| Formula | Space group | System | experiment | Functional | V/N [Å³ per atom] |
|---|---|---|---|---|---|
| Pt2ZnCu5 | I4/mmm, No. 139 | - | - | PET-OMAD-S (machine-learned potential) | 12.5 |
| VWRh6 | P4/mmm, No. 123 | - | - | LDA | 13.4 |
| Cs2HgClBr3 | Immm, No. 71 | biaxially strained by +1% in the (100) plane | - | PET-OMAD-S (machine-learned potential) | 37.7 |
| ordered YSi1.5Ge0.5 | C2221, No. 20 | - | - | PET-OMAD-S (machine-learned potential) | 19.3 |
| kesterite Cu2ZnSnS4 | - | - | volume 20.02 Å³/atom (293 K, diffraction) | r2SCAN | 19.8 |
| CdSnAsSb | R3m, No. 160 | +3% strain applied along the [0001] axis | - | PBEsol | 31.5 |
| Ru2CuAl | Fm-3m, No. 225 | - | - | HSE06 | 12.9 |
| In3Al2P3As2 | Imm2 | - | - | LDA | 23.8 |
| TiNiPtAl | F-43m, No. 216 | pressure: 8 GPa | - | SevenNet-l3i5 (machine-learned potential) | 13.6 |
| CuAl3 | P4/nmm, No. 129 | - | - | r2SCAN | 14.6 |
| Na2PtI6 | R-3, No. 148 | +1.5% strain applied along the [11-20] axis | - | rVV10 | 35.2 |
| Ta3S | Pm-3n | - | - | SevenNet-l3i5 (machine-learned potential) | 16.8 |